When tetragonal Mn5SbTe2 (I4/mmm, tetragonal) is calculated with rVV10 (remark: without LO-TO splitting), the top zone-centre optical mode is 278 cm^-1. When cubic Co (cobalt) (Pm-3n, cubic) is calculated with DFT-PBEsol, the volume is 10.6 Å3/atom. When Co (Fm-3m) is measured, the volume is 11.13 Å³/atom (diffraction).